First-principles data

| Crystal | Symmetry | System | Functional | Remark | Result | experiment |
|---|---|---|---|---|---|---|
| monoclinic NaH2N | Cm | - | GGA-PBEsol | - | volume 9.6 Å³ per atom | NaH2N (Fddd): volume = 11.79 Å³/atom (diffraction) |
| cubic CsO4Cl | F-43m | - | r²SCAN | - | calculated electronic band gap 6.32 eV | - |
| trigonal Ti3WAl2 | P-3m1 | - | GGA-PBEsol | - | C33 288.8 GPa; C44 71.35 GPa; isotropic Poisson ratio (VRH) 0.284; longitudinal sound velocity vl (polycrystalline) 6.141 km s⁻¹; vt (polycrystal) 3.370 km s⁻¹; Debye temperature from elastic constants 447.3 K | - |
| orthorhombic Mg4SnSe5 | Immm | - | Hartree-Fock | - | calculated smallest direct gap 6.218 eV | - |
| triclinic Cs3RbPd2TeSe3 | P1 | - | HSE06 | doubtful: it includes the strain energy of another functional's geometry | energy relative to the composition-weighted average of Cs3RbPd2Te4 and Cs3RbPd2Se4 in their C2 forms 8.518 meV atom⁻¹ | - |
| tetragonal TiPtAg | P4/nmm | - | HSE06 | - | heat of formation -0.60 eV atom⁻¹ | - |
| fergusonite lanthanum niobate | - | - | GGA-PBEsol | - | lowest optical-branch frequency at the BZ center (negative for an imaginary mode) 111.3 1/cm; average ε∞ 4.926; polarization-averaged long-wavelength refractive index 2.220 | refractive index = 2.087 (at 589 nm, least principal value) |
| tetragonal NiCu2In | P4/mmm | - | r²SCAN | - | calculated electronic band gap 0.00 eV | - |
| Al2B3N5 | I-4m2 | at 10 GPa | rMS-RPBEl | - | volume 7.4 Å³ per atom | - |
| orthorhombic ordered HgS0.6Te0.4 | Imm2 | - | revTPSS | doubtful: it includes the strain energy of another functional's geometry | heat of formation -0.07 eV atom⁻¹ | - |
| cubic ZrCu2Hg | Fm-3m | using the ZrCu2Zn cell parameters | r²SCAN | - | lowest optical-branch frequency at the BZ center (negative for an imaginary mode) 157.4 1/cm | - |
| orthorhombic RuPt | Pmma | using the RuRh cell parameters | GGA-PBEsol | - | electrical resistivity at 300 K 13.6 μΩ cm | - |
| tetragonal Mo2IrSi3 | P4/mmm | (110)-plane biaxial strain: +1% | LDA (VWN) | - | near-Fermi-level density of states (DOS, window half-width ≈ 0.2 eV) 0.632 states/eV per atom | - |
| tetragonal TiV3 | P4/mmm | using the TiNb3 cell parameters | r²SCAN | doubtful | magnetization M 1.17 μ_B/atom | - |
| tetragonal RbK2H2F | I4/mmm | (001)-plane biaxial strain: +0.75% | GGA-PBEsol | - | strain energy Es 0.348 meV atom⁻¹; mean in-plane stress σ∥ (positive = tensile) 0.333 GPa | - |
| cubic Ca6ZrSe8 | Fm-3m | (111)-plane biaxial strain: +2.4% | HISS | - | calculated electronic band gap 2.86 eV | - |